Ga1 N1, using the AlN cell parameters by MACE-MPA-0 (machine-learned potential) → shear modulus (Hill average) 93.52 GPa, Young's modulus (Hill average) 246.6 GPa, elastic constant C11 381.2 GPa, elastic constant C12 188.8 GPa, elastic constant C13 135.7 GPa, elastic constant C33 359.3 GPa [experimental value: unstrained Ga1 N1 (P63mc): shear modulus = 118 GPa, Young's modulus = 320 GPa, C11 = 390 GPa (298 K), C13 = 106 GPa (single crystal, 300 K); unstrained Ga1 N1 (wurtzite, P63mc): C12 = 145 GPa (single crystal, bulk), C33 = 393.8 GPa (0 K, through-thickness acoustic resonance)]
CrMnPt2Cd2 in R3m by PET-OMat-S (machine-learned potential) (remark: not the ground state; without LO-TO splitting) → highest zone-center phonon 154 cm-1
cubic ScF₃ by DFT-PBE → lowest optical phonon at the zone centre (negative if imaginary) 129.5 cm⁻¹, mean electronic relative permittivity 2.230, long-wavelength refractive index (mean over directions) 1.493, birefringence (extraordinary less ordinary index) 0.000 [experimental value: refractive index = 1.401 (at 589 nm)]
Ag1 Al1 Cu1 in P3m1 by DFT-PBEsol → volume 15 Å³/atom
Hf1 Mo1 N2 in P-3m1, ε_biax = -0.8% in the (10-10) plane by PET-OMat-S (machine-learned potential) → energy relative to the unstrained cell 2.462 meV/atom, mean in-plane stress, positive in tension -4.596 GPa
BaPd2Ge2 in I4/mmm, at 8 GPa by DFT (LDA) → volume 19 Å³/atom
PbSn4SeTe4 in I4mm by DFT-PBE → lattice constant a 4.518 Å, lattice constant c 32.08 Å, density 6.449 g/cm³, mean distance to the nearest neighbour 3.041 Å
O3 W1 in Pm-3m, -3% [110] uniaxial strain by DFT-PBEsol → volume 14 Å³/atom [experimental value: unstrained O3 W1 (P21/c): volume = 13.22 Å³/atom (diffraction)]